First-principles data

Hf2PtCu (space group P21/m) | DFT-r2SCAN | formation enthalpy -0.71 eV/atom
Sr2GaSbO6 (space group I4/m, no. 87) | DFT-r2SCAN | formation enthalpy -2.47 eV/atom
Y2Te5 (space group Cmcm, no. 63) | r2SCAN+rVV10 | formation enthalpy -1.21 eV/atom
CaBi2O5 (space group Pbca, no. 61) | DFT-r2SCAN | formation enthalpy -1.67 eV/atom
MgCdZn2Se4 (space group I-4, no. 82) | r2SCAN+rVV10 | formation enthalpy -0.95 eV/atom
CaBiVO5 (space group Pbca) | r2SCAN+U | formation enthalpy -2.49 eV/atom
Zr2TcAl3 (space group P6_3/mmc, no. 194) | DFT-r2SCAN | formation enthalpy -0.61 eV/atom
beta-Mg2Si | DFT-r2SCAN | formation enthalpy -0.20 eV/atom [experiment: formation enthalpy -67 kJ/mol]
CuZr3(P2O7)4 (space group P1, no. 1) | DFT-r2SCAN | formation enthalpy -2.51 eV/atom
YFe4Ge2 (space group Pnnm) | r2SCAN+rVV10 | formation enthalpy -0.31 eV/atom
BiSc(BO3)2 (space group R-3, no. 148) | r2SCAN+rVV10 | formation enthalpy -2.68 eV/atom
doubly ordered perovskite NaYNiWO6 | DFT-r2SCAN | formation enthalpy -2.54 eV/atom